Ba2Fe2OSe2F2 (I4/mmm, No. 139) by DFT (r2SCAN) => theoretical band gap 0.8 eV
WMo2Te6 (Cmcm, No. 63) by hybrid DFT (HSE06) => theoretical band gap 1.1 eV
PbZrO4 (P2/c, No. 13) by hybrid DFT (HSE06) => theoretical band gap 3.3 eV
double perovskite Ca2ScOsO6 by hybrid DFT (HSE06) => theoretical band gap 2.1 eV
FeAl (P21/m, No. 11), treated as non-magnetic by DFT (r2SCAN) => theoretical band gap 0.0 eV; vs measured: FeAl (Pm-3m): band gap 0 eV (metallic, no gap)
CuMg5O6 (C2/m, No. 12) by hybrid DFT (HSE06) => theoretical band gap 3.6 eV
K2PdC2 (P-3m1) by hybrid DFT (HSE06) => theoretical band gap 2.3 eV; vs measured: optical gap 2.55 eV (at the absorption edge's inflection point, at an unstated temperature, by diffuse reflectance, on a powder)
BaAg2SiTe4 (I-42m) by HSEsol => theoretical band gap 0.6 eV